DFT results

BeCu<sub>2</sub>O<sub>3</sub> (I-4m2) | r2SCAN+U | volume: 9.4 Å³ per atom
Na<sub>8</sub>GeO<sub>3</sub>N<sub>2</sub> (P1) | r²SCAN | volume: 15.1 Å³ per atom
V5O8 (Cc) | r2SCAN+U | volume: 10.6 Å³ per atom
Sr2Y2CP2 (P4/mmm) | r²SCAN | volume: 28.8 Å³ per atom
FeO2 (C2/m) | r2SCAN+U+rVV10 | volume: 10.1 Å³ per atom [experiment: FeO2 (P1): volume = 14.21 Å³/atom (diffraction)]
Ca2Fe2As3P (Pm) | r²SCAN | volume: 19.5 Å³ per atom
ZnAuF3 (Pmmm) | r²SCAN | volume: 16.2 Å³ per atom
TlVH (P-1) | r²SCAN | volume: 15.5 Å³ per atom
SnMgLu<sub>6</sub>O<sub>12</sub> (Pa-3), treated as non-magnetic | HSE | volume: 13.5 Å³ per atom
CrVTiZrGe<sub>2</sub> (P2<sub>1</sub>/m) | r²SCAN | volume: 16.1 Å³ per atom
BaCa2MnPHF4 (P4/nmm) | r²SCAN | volume: 16.2 Å³ per atom
AgHf2Se4 (P63/mmc) | r2SCAN+rVV10 | volume: 22.9 Å³ per atom
TaHfGa<sub>2</sub>N<sub>5</sub> (Pc) | r²SCAN | volume: 11.5 Å³ per atom
Ca<sub>2</sub>OSe (P-1) | r²SCAN | volume: 20.5 Å³ per atom
AlB2-type NbB<sub>2</sub>, treated as non-magnetic | r²SCAN | volume: 9.2 Å³ per atom
Ta<sub>5</sub>B<sub>3</sub> (P2/m) | r²SCAN | volume: 13.0 Å³ per atom